Computed values

1. MgV2O6 (space group C2/m, monoclinic), -1.6% isotropic strain within the (001) plane: r2SCAN meta-GGA (remark: doubtful: this method may have relaxed the cell to another structure than the given one) energy relative to the unstrained cell 1.055 meV/atom, mean in-plane stress, positive in tension -0.758 GPa
2. Bi2SO6 (space group C2/c, monoclinic): DFT (PBEsol) hole mass (harmonic mean over directions) 1.278 m_e, shear modulus (Hill average) 40.46 GPa, Young's modulus (Hill average) 107.8 GPa, Poisson's ratio (Hill average) 0.333, longitudinal speed of sound in a polycrystal 4.554 km/s
3. NbSbP2O10 (space group P4mm), +1.6% biaxial strain in the (001) plane, other dimensions held: DFT (PBEsol) (remark: doubtful) static permittivity 13.1
4. IrPd (space group P-6m2, hexagonal): DFT (PBEsol) bulk modulus 292 GPa
5. Al5P2As2Sb (space group Imm2, orthorhombic): PET-OMAD-S (machine-learned potential) (remark: without LO-TO splitting) top optical phonon 426 cm⁻¹
6. GaAl2AsN2 (space group P3m1): PET-OMat-S (machine-learned potential) lowest optical phonon at the zone centre (negative if imaginary) -30.77 cm⁻¹
7. Mg3Hf2Ru (space group P4/mmm): PET-OMat-S (machine-learned potential) elastic constant C44 34.09 GPa, Poisson's ratio (Hill average) 0.321, longitudinal speed of sound in a polycrystal 3.714 km/s, transverse speed of sound in a polycrystal 1.909 km/s, elastic Debye temperature 231.5 K
8. ordered LaSb0.5As0.5 (space group R-3m, rhombohedral): r2SCAN meta-GGA volume 32.4 Å³ per atom
9. Zr2AgAuZn2 (space group P-6m2, hexagonal), under 5 GPa pressure: HSE06 hybrid DFT density of states within about 0.2 eV of the Fermi level 0.517 states/eV per atom
10. CsBeBrCl2 (space group Cc, monoclinic), -2.4% [100] uniaxial strain: r2SCAN meta-GGA static permittivity 5.3
11. Tl3InH4S4 (space group P1, triclinic): SOGGA hole mass (harmonic mean over directions) 1.365 m_e
12. CaBiF5 (space group C2/c): r2SCAN meta-GGA volume 13.4 Å³ per atom
13. Al2Ge2O7 (space group C2/m, monoclinic): DFT (PBEsol) bulk modulus 173 GPa
14. ScCl3 (space group R-3, rhombohedral): GW (G₀W₀@HSE06) calculated band gap 7.05 eV
15. WFe4 (space group I4/mmm, tetragonal): SCAN calculated band gap 0.00 eV
16. TbRu2B2 (space group I4/mmm, tetragonal), -1% [110] uniaxial strain: r2SCAN meta-GGA lowest optical phonon at the zone centre (negative if imaginary) 90.89 cm⁻¹
17. VTaO5 (space group C2/c, monoclinic): HSE06 hybrid DFT (remark: without LO-TO splitting) top optical phonon 1047 cm⁻¹
18. CsAgAsCl6 (space group C2, monoclinic), +1% [001] uniaxial strain: r2SCAN meta-GGA lattice constant a 7.059 Å, lattice constant b 11.41 Å, lattice constant c 7.612 Å, density 2.868 g/cm³, mean distance to the nearest neighbour 2.517 Å, shortest distance from Ag to its first shell of neighbours 2.450 Å
19. Cu2Hg2In2Te3S3 (space group P1): DFT (PBEsol) energy of formation -0.27 eV per atom
20. Zn2Pb2SeS3 (space group Pm, monoclinic): SevenNet-0 (machine-learned potential) bulk modulus 42 GPa
21. chalcopyrite MgSiP2 (space group I-42d, tetragonal), -1% [110] uniaxial strain: r2SCAN meta-GGA volume 20.8 Å³ per atom [lab value: unstrained MgSiP2 (I-42d): volume = 20.65 Å³/atom (diffraction)]
22. TaMoNiAl (space group F-43m, cubic): DFT-LDA density of states within about 0.2 eV of the Fermi level 0.519 states/eV per atom, mean Fermi velocity 2.645 10⁵ m/s
23. L21 MnNi2Al: r2SCAN meta-GGA volume 12.0 Å³ per atom
24. RuCoAl (space group Cmcm, orthorhombic), -0.8% isotropic strain within the (001) plane: r2SCAN meta-GGA lowest optical phonon at the zone centre (negative if imaginary) 52.42 cm⁻¹
25. CaO (space group P63/mmc, hexagonal): PET-OMat-S (machine-learned potential) volume 14.1 Å³ per atom [lab value: CaO (Fm-3m): volume = 13.95 Å³/atom (298 K, diffraction)]
26. ZrTaIrSi2 (space group F222, orthorhombic): DFT (PBEsol) lattice constant a 5.543 Å, lattice constant b 5.549 Å, lattice constant c 10.66 Å, density 10.55 g/cm³, mean distance to the nearest neighbour 2.497 Å, mean distance from Ir to its 8 nearest neighbours 2.632 Å
27. Mg2Al2Te4Se (space group P-3m1, trigonal), -1% [1-100] uniaxial strain: PET-OMAD-S+D3(BJ) (machine-learned potential) lowest optical phonon at the zone centre (negative if imaginary) 29.23 cm⁻¹
28. RuPtAgAl3 (space group Amm2, orthorhombic): BLYP energy of formation -0.46 eV per atom
29. ordered Hg0.2Zn0.8Te (space group R3m, rhombohedral): DFT (PBEsol) bulk modulus 48 GPa
30. ZrVS4 (space group P2/m, monoclinic): AM05+SOC density of states within about 0.2 eV of the Fermi level 0.596 states/eV per atom, largest spin moment on one atom 1.028 μB, largest orbital moment on one atom, in size 0.029 μB
31. As4SiS8 (space group F-43m, cubic): r2SCAN+D4 static permittivity 26.5
32. CaNiAgSi2 (space group I-4m2, tetragonal), lattice parameters set to CaNiCuSi2 values: HSE06 hybrid DFT density of states within about 0.2 eV of the Fermi level 0.354 states/eV per atom